[PET-OMat-S (machine-learned potential)] hcp Cu (space group P63/mmc), +2.4% biaxial strain in the (11-20) plane: cell volume per atom = 12 Å3/atom [experimental value: unstrained Cu (Fm-3m): volume 11.79 Å³/atom (293 K, diffraction)]
[DFT-PBEsol] willemite-II Si3N4 (space group I-43d): static dielectric constant ε_0 = 10 [experimental value: Si3N4 (amorphous): static permittivity 7.4 (293 K)]
[LAK] tetragonal ScTiTaO6 (space group P42nm, tetragonal) (remark: doubtful: it includes the strain energy of another functional's geometry): E_form = -3.5 eV per atom
[DFT-PBE] Si2CGe (space group Pm), -2.25% biaxial strain in the (001) plane: computed energy band gap = 0.0 eV
[SevenNet-l3i5 (machine-learned potential)] monoclinic In3AlGaN2P3 (space group Cm, monoclinic): bulk elastic modulus = 84 GPa
[DFT (r2SCAN)] rhombohedral Li2SbNbO6 (space group R-3, rhombohedral), +2% [11-20] uniaxial strain (remark: doubtful): CBM effective mass = 0.71 m₀
[DFT-PBE] trigonal PbMg2Se3 (space group P-3m1, trigonal) (remark: without LO-TO splitting): top zone-centre optical mode = 286 cm^-1
[SevenNet-l3i5 (machine-learned potential)] orthorhombic HfV2O6 (space group C222, orthorhombic), -2% equibiaxial strain in (100): cell volume per atom = 21 Å3/atom
[PET-OMat-S (machine-learned potential)] PbFCl-type SmOCl: cell volume per atom = 18 Å3/atom [experimental value: volume 17.76 Å³/atom (diffraction)]
[DFT-PBEsol] BiP (space group R3m): lowest Γ-point phonon frequency excluding acoustic modes (imaginary reported as negative) = 131.5 cm^-1
[rev-vdW-DF2] tetragonal NbOCl3 (space group P-421m, tetragonal), +2.4% [100] uniaxial strain (remark: doubtful: the differences between the cells may be largely numerical noise or rounding): CBM effective mass = 5.76 m₀
[DFT-PBEsol] monoclinic ordered Sn0.5Si0.5O2 (space group C2, monoclinic): computed energy band gap = 3.0 eV
[DFT-PBE] HfZr3O8 (space group P1), -3% biaxial strain in the (001) plane: maximum first-shell Zr–neighbour separation r_max = 2.327 Å, out-of-plane strain normal to (001) = 2.933 %
[DFT (LDA)] YTaO4 (space group P-4m2), at 7.5 GPa: cell volume per atom = 11 Å3/atom [experimental value: YTaO4 (P2/c) at ambient pressure: volume 12.25 Å³/atom (diffraction)]
[DFT (LDA)] tetragonal KTlTeCl6 (space group P4/nmm, tetragonal): configurational energy (F-43m ordering taken as zero) = 0.429 meV atom⁻¹
[DFT-PBE] polar orthorhombic HfO2 (space group Pca21, orthorhombic), +0.75% equibiaxial strain in (001): a = 5.307 Å, lattice constant b = 5.086 Å, c-axis length = 5.058 Å, density = 10.24 g/cc, avg. NN distance r_NN = 2.072 Å, shortest center-to-vertex distance in the O coordination polyhedron = 2.046 Å [experimental value: unstrained HfO2 (phase not stated): density 10.108 g/cm³ (X-ray diffraction)]
[PET-OMat-S (machine-learned potential)] SbAsNb2O8 (space group P1): cell volume per atom = 14 Å3/atom
[DFT-PBEsol] NaH2N (space group I-4), at 2 GPa: cell volume per atom = 11 Å3/atom [experimental value: NaH2N (Fddd) at ambient pressure: volume 11.79 Å³/atom (diffraction)]
[DFT-PBEsol] HfTiV2N4 (space group P2/m): shortest center-to-vertex distance in the V coordination polyhedron = 2.062 Å, maximum first-shell V–neighbour separation r_max = 2.110 Å
[WC] tetragonal CuInSe2 (space group P-4m2, tetragonal), -2% equibiaxial strain in (001) (remark: without LO-TO splitting): top zone-centre optical mode = 216 cm^-1 [experimental value: unstrained CuInSe2 (I-42d): highest zone-centre phonon 212 cm⁻¹ (unpolarised far-infrared reflectivity)]
[DFT-PBE] trigonal FeNiSbCl (space group P3m1, trigonal): N(E) within ~0.2 eV of E_F = 0.711 states/eV per atom, average electron speed at the Fermi level = 1.710 10⁵ m/s, degree of spin polarisation around E_F = -8.27 %, highest spin magnetic moment among all atomic sites = 2.676 μ_B
[DFT (LDA)] rhombohedral PtTe (space group R-3m, rhombohedral): N(E) within ~0.2 eV of E_F = 0.494 states/eV per atom, average electron speed at the Fermi level = 7.638 10⁵ m/s
[DFT-PBE] stannite-type Cu2ZnGeSe4, at 6 GPa: cell volume per atom = 21 Å3/atom [experimental value: Cu2ZnGeSe4 (I-42m) at ambient pressure: volume 21.73 Å³/atom (diffraction)]
[PET-OMat-S (machine-learned potential)] rhombohedral YSc2In2N5 (space group R3m, rhombohedral): elastic modulus C44 = 91.65 GPa, Poisson's ratio (Voigt–Reuss–Hill average) = 0.243, v_L (polycrystal) = 7.037 km/s, transverse sound velocity v_t of the polycrystalline aggregate = 4.097 km/s, Debye temperature from elastic wave velocities = 579.2 K